Calculated properties

Q: What does PBEsol give for zinc-blende BP in F$\bar{4}$3m?
A: The unit-cell parameter a is 4.521 Å, the density is 3.003 g/cm^3, the mean nearest-neighbour distance is 1.958 Å, the minimum first-shell coordination distance d$_{min}$ of P is 1.958 Å and the maximum distance from P to its first-shell neighbors is 1.958 Å.
Measurements on BP (F-43m) find a = 4.534 Å (zinc blende, single crystal, X-ray diffraction) and a density of 2.97 g/cm³ (sphalerite, theoretical (X-ray) density).

Q: What does PBEsol give for zinc-blende ZnTe?
A: The unit-cell parameter a is 6.068 Å, the density is 5.736 g/cm^3 and the mean nearest-neighbour distance is 2.628 Å.
Measurements on it find a = 6.1 Å (bulk) and a density of 5.51 g/cm³ (cubic, 298 K).

Q: What does PBEsol give for Ir$_3$Hf in Pm$\bar{3}$m?
A: The unit-cell parameter a is 3.923 Å, the density is 20.76 g/cm^3 and the mean nearest-neighbour distance is 2.774 Å.
As measured, it has a = 3.935 Å (diffraction).

Q: What does PBEsol give for Mo$_2$NbTa in Cmm2?
A: The unit-cell parameter a is 3.186 Å, the length of lattice vector b is 4.577 Å, the cell parameter along the c axis is 8.972 Å, the density is 11.82 g/cm^3 and the mean nearest-neighbour distance is 2.701 Å.

Q: What does PBEsol give for rock-salt PbSe?
A: The unit-cell parameter a is 6.098 Å, the density is 8.384 g/cm^3, the mean nearest-neighbour distance is 3.049 Å, the minimum first-shell coordination distance d$_{min}$ of Pb is 3.049 Å and the maximum distance from Pb to its first-shell neighbors is 3.049 Å.
Experiment gives PbSe (Fm-3m) a = 6.15 Å (300 K) and a density of 8.26 g/cm³ (rock salt).

Task: estimate the PBEsol result for InAlPAs in P3m1 (+1.2% biaxial strain in the (0001) plane).
Answer: unit-cell parameter a 4.127 Å, cell parameter along the c axis 6.654 Å, density 4.190 g/cm^3, mean nearest-neighbour distance 2.447 Å, minimum first-shell coordination distance d$_{min}$ of As 2.503 Å and maximum distance from As to its first-shell neighbors 2.639 Å

Q: What does PBEsol give for TiSb2 in I4/mcm?
A: The unit-cell parameter a is 6.635 Å, the cell parameter along the c axis is 5.714 Å, the density is 7.694 g/cm^3 and the mean nearest-neighbour distance is 2.866 Å.
Experimentally, TiSb2 (I4/mcm) has a = 6.666, c = 5.817 Å (CuAl2 type).

Q: What does PBEsol give for β-Sn in I41/amd?
A: The unit-cell parameter a is 5.793 Å, the cell parameter along the c axis is 3.205 Å, the density is 7.331 g/cm^3, the mean nearest-neighbour distance is 3.005 Å and the mean Sn–neighbor distance (6 nearest neighbors) is 3.072 Å.
Measurements on Sn (I41/amd) find a = 5.831 Å (β tetragonal) and a density of 7.3 g/cm³ (white tin, 293 K).

Task: estimate the PBEsol result for GaCaSiH in P3m1 (under biaxial strain of +1.5% in the (0001) plane).
Answer: unit-cell parameter a 4.114 Å, cell parameter along the c axis 4.569 Å, density 3.444 g/cm^3, minimum first-shell coordination distance d$_{min}$ of Ca 2.392 Å and maximum distance from Ca to its first-shell neighbors 2.392 Å
In experiments on unstrained GaCaSiH (P3m1), a = 4.091, c = 4.763 Å (diffraction).

Task: estimate the PBEsol result for B2 NiAl in Pm-3m.
Answer: unit-cell parameter a 2.863 Å, density 6.063 g/cm^3, mean nearest-neighbour distance 2.479 Å and mean Ni–neighbor distance (8 nearest neighbors) 2.479 Å
Measurements on it find a = 2.887 Å (B2 (CsCl type), stoichiometric) and a density of 5.9 g/cm³ (298 K).

Task: estimate the PBEsol result for AlB2-type ZrB2 in P6/mmm.
Answer: unit-cell parameter a 3.155 Å, cell parameter along the c axis 3.506 Å, density 6.199 g/cm^3, mean nearest-neighbour distance 2.057 Å, minimum first-shell coordination distance d$_{min}$ of B 1.822 Å and maximum distance from B to its first-shell neighbors 1.822 Å
In the lab, it shows a = 3.17, c = 3.53 Å and a density of 6.09 g/cm³ (hexagonal, from X-rays).

Q: What does PBEsol give for GaBAs2 in P-4m2 (+2% biaxial strain in the (001) plane)?
A: The unit-cell parameter a is 3.729 Å, the cell parameter along the c axis is 5.308 Å, the density is 5.184 g/cm^3, the mean nearest-neighbour distance is 2.235 Å, the minimum first-shell coordination distance d$_{min}$ of B is 2.176 Å and the maximum distance from B to its first-shell neighbors is 2.176 Å.

Task: estimate the PBEsol result for AuSc in R$\bar{3}$m.
Answer: unit-cell parameter a 4.747 Å, cell parameter along the c axis 5.815 Å, density 10.62 g/cm^3, mean nearest-neighbour distance 2.907 Å and mean Au–neighbor distance (8 nearest neighbors) 2.907 Å

Task: estimate the PBEsol result for AlB2-type TiB$_2$ in P6/mmm (under biaxial strain of -1.5% in the (0001) plane).
Answer: unit-cell parameter a 2.972 Å, cell parameter along the c axis 3.208 Å, density 4.702 g/cm^3, mean nearest-neighbour distance 1.927 Å, minimum first-shell coordination distance d$_{min}$ of B 1.716 Å and maximum distance from B to its first-shell neighbors 1.716 Å
In experiments on unstrained TiB2 (AlB2 type, P6/mmm), a = 3.03, c = 3.21 Å. In experiments on unstrained TiB2 (P6/mmm), the density is 4.5 g/cm³ (whisker).

Q: What does PBEsol give for InScN$_2$ in P$\bar{4}$m2 (under biaxial strain of +0.5% in the (001) plane)?
A: The unit-cell parameter a is 3.511 Å, the cell parameter along the c axis is 4.798 Å, the density is 5.271 g/cm^3, the mean nearest-neighbour distance is 2.109 Å, the minimum first-shell coordination distance d$_{min}$ of N is 2.090 Å and the maximum distance from N to its first-shell neighbors is 2.164 Å.

Task: estimate the PBEsol result for rock-salt NbC in Fm$\bar{3}$m (P = 10 GPa).
Answer: unit-cell parameter a 4.406 Å, density 8.145 g/cm^3, mean nearest-neighbour distance 2.203 Å, minimum first-shell coordination distance d$_{min}$ of Nb 2.203 Å, maximum distance from Nb to its first-shell neighbors 2.203 Å and volumetric change -2.899 %
When NbC (fcc, Fm-3m) at ambient pressure is measured, a = 4.5 Å. When NbC (rock-salt, Fm-3m) at ambient pressure is measured, the density is 7.6 g/cm³.

Task: estimate the PBEsol result for L12 InPt$_3$.
Answer: unit-cell parameter a 3.993 Å, density 18.26 g/cm^3, mean nearest-neighbour distance 2.823 Å, minimum first-shell coordination distance d$_{min}$ of In 2.823 Å and maximum distance from In to its first-shell neighbors 2.823 Å
Measurements on it find a = 3.99 Å (Cu3Au type) and a density of 18.33 g/cm³ (yixunite, given as specific gravity).

Task: estimate the PBEsol result for ZB GaAs (under biaxial strain of +3% in the (111) plane).
Answer: unit-cell parameter a 5.778 Å, density 4.987 g/cm^3, mean nearest-neighbour distance 2.468 Å, minimum first-shell coordination distance d$_{min}$ of Ga 2.468 Å, maximum distance from Ga to its first-shell neighbors 2.513 Å and strain perpendicular to the (111) plane -1.422 %
When unstrained GaAs (cubic, F-43m) is measured, a = 5.653 Å. When unstrained GaAs (zincblende, F-43m) is measured, the density is 5.32 g/cm³ (300 K).

Task: estimate the PBEsol result for B2 CuPd in Pm$\bar{3}$m.
Answer: unit-cell parameter a 2.962 Å, density 10.86 g/cm^3, mean nearest-neighbour distance 2.565 Å, minimum first-shell coordination distance d$_{min}$ of Cu 2.565 Å and maximum distance from Cu to its first-shell neighbors 2.565 Å
Experimentally, CuPd (Pm-3m) has a = 2.99 Å (CsCl type).

Q: What does PBEsol give for CaAl2Si2-type Cd$_2$BaAs$_2$?
A: The unit-cell parameter a is 4.507 Å, the cell parameter along the c axis is 7.620 Å, the density is 6.344 g/cm^3 and the mean nearest-neighbour distance is 2.840 Å.
Measurements on it find a = 4.513, c = 7.674 Å.

Q: What does r²SCAN give for CsAu3Se2 in P-3m1?
A: The unit-cell parameter a is 6.387 Å, the cell parameter along the c axis is 5.353 Å, the density is 7.742 g/cm^3 and the mean nearest-neighbour distance is 2.681 Å.
Experimentally, CsAu3Se2 (P-3m1) has a = 6.281, c = 5.205 Å (diffraction).

Task: estimate the PBEsol result for AlAgLi$_2$ in F$\bar{4}$3m.
Answer: unit-cell parameter a 6.225 Å, density 4.095 g/cm^3 and mean nearest-neighbour distance 2.696 Å
Measurements on it find a = 6.35 Å.

Task: estimate the PBEsol result for AlScN$_2$ in P4/mmm (under uniaxial strain of -0.5% in the [110] direction).
Answer: unit-cell parameter a 3.028 Å, cell parameter along the c axis 4.316 Å, density 4.194 g/cm^3, mean nearest-neighbour distance 2.135 Å, minimum first-shell coordination distance d$_{min}$ of Sc 2.135 Å and maximum distance from Sc to its first-shell neighbors 2.158 Å

Task: estimate the r²SCAN result for TiO2-II in Pbcn.
Answer: unit-cell parameter a 4.550 Å, length of lattice vector b 5.515 Å, cell parameter along the c axis 4.909 Å, density 4.306 g/cm^3 and mean nearest-neighbour distance 1.880 Å
As measured, it has a = 4.531, b = 5.501, c = 4.906 Å (powder, on the paper's own axes) and a density of 4.37 g/cm³ (srilankite).

Task: estimate the PBEsol result for tetragonal BaO$_2$ in I4/mmm (under biaxial strain of +1.2% in the (001) plane).
Answer: unit-cell parameter a 3.819 Å, cell parameter along the c axis 6.712 Å, density 5.746 g/cm^3, mean nearest-neighbour distance 1.857 Å, maximum distance from Ba to its first-shell neighbors 2.799 Å and strain perpendicular to the (001) plane -0.596 %
When unstrained BaO2 (CaC2 type, I4/mmm) is measured, a = 5.384 Å (larger face-centred tetragonal cell). When unstrained BaO2 (tetragonal, I4/mmm) is measured, the density is 5.43 g/cm³.

Task: estimate the PBEsol result for InAgAu$_2$ in P3m1.
Answer: unit-cell parameter a 3.040 Å, cell parameter along the c axis 9.112 Å, density 14.04 g/cm^3 and mean nearest-neighbour distance 2.857 Å

Q: What does PBEsol give for hexagonal MoP (P = 4 GPa)?
A: The unit-cell parameter a is 3.187 Å, the cell parameter along the c axis is 3.164 Å, the density is 7.575 g/cm^3, the mean nearest-neighbour distance is 2.426 Å, the minimum first-shell coordination distance d$_{min}$ of Mo is 2.426 Å and the maximum distance from Mo to its first-shell neighbors is 2.426 Å.
As measured, MoP (P-6m2) at ambient pressure has a density of 7.5 g/cm³. As measured, MoP (WC-type hexagonal, P-6m2) at ambient pressure has a = 3.226 Å (single crystal, 300 K, single-crystal X-ray diffraction).

Task: estimate the PBEsol result for rock-salt BaSe in Fm-3m (at 2 GPa).
Answer: unit-cell parameter a 6.468 Å, density 5.311 g/cm^3, mean nearest-neighbour distance 3.234 Å, minimum first-shell coordination distance d$_{min}$ of Se 3.234 Å, maximum distance from Se to its first-shell neighbors 3.234 Å and volumetric change -4.397 %
In the lab, BaSe (cubic, Fm-3m) at ambient pressure shows a = 6.6 Å (298 K) and a density of 5.02 g/cm³ (298 K).

Task: estimate the PBEsol result for rutile GeO$_2$ (under biaxial strain of -2.4% in the (001) plane).
Answer: unit-cell parameter a 4.324 Å, cell parameter along the c axis 2.934 Å, density 6.335 g/cm^3, mean nearest-neighbour distance 1.865 Å, minimum first-shell coordination distance d$_{min}$ of Ge 1.865 Å and maximum distance from Ge to its first-shell neighbors 1.890 Å
Experimentally, unstrained GeO2 (rutile structure, P42/mnm) has a density of 6.279 g/cm³ (298 K). Experimentally, unstrained GeO2 (tetragonal, P42/mnm) has a = 4.4, c = 2.9 Å.

Q: What does PBEsol give for YNi2B2C in I4/mmm (-2% biaxial strain in the (001) plane)?
A: The unit-cell parameter a is 3.432 Å, the cell parameter along the c axis is 10.53 Å, the density is 6.425 g/cm^3, the mean nearest-neighbour distance is 1.838 Å, the minimum first-shell coordination distance d$_{min}$ of C is 1.493 Å and the maximum distance from C to its first-shell neighbors is 1.493 Å.
As measured, unstrained YNi2B2C (I4/mmm) has a = 3.529, c = 10.538 Å (300 K).

Task: estimate the PBEsol result for fluorite-type PtSn2 in Fm-3m (-3% uniaxial strain along [111]).
Answer: unit-cell parameter a 6.441 Å, density 10.76 g/cm^3, mean nearest-neighbour distance 2.741 Å, minimum first-shell coordination distance d$_{min}$ of Pt 2.741 Å, maximum distance from Pt to its first-shell neighbors 2.805 Å and average transverse strain 1.091 %
As measured, unstrained PtSn2 (fluorite type, Fm-3m) has a = 6.425 Å.

Task: estimate the PBEsol result for 3C-Ag (P = 5 GPa).
Answer: unit-cell parameter a 4.004 Å, density 11.16 g/cm^3, mean nearest-neighbour distance 2.831 Å, minimum first-shell coordination distance d$_{min}$ of Ag 2.831 Å, maximum distance from Ag to its first-shell neighbors 2.831 Å and volumetric change -3.690 %
As measured, Ag (Fm-3m) at ambient pressure has a density of 10524 kg/m³ (293 K). As measured, Ag (fcc, Fm-3m) at ambient pressure has a = 4.09 Å.